HSE06 hybrid DFT predicts that RbLaV2O7 (P63/mmc) has a calculated band gap Eg of 4.65 eV.
r2SCAN meta-GGA predicts that RbAl(SeO4)2 (P-3) has a formation energy per atom of -1.50 eV/atom.
r2SCAN+rVV10 gives Cs2Sn2O3 (Pmn21) a cell volume per atom of 26.5 Å3/atom. Measurements on Cs2Sn2O3 (Pnma) find a volume of 26.63 Å³/atom (diffraction).
r2SCAN meta-GGA predicts that Nb5Te4 (I4/m) has a cell volume per atom of 22.2 Å3/atom. Measurements on Nb5Te4 (I4/m) find a volume of 21.63 Å³/atom (diffraction).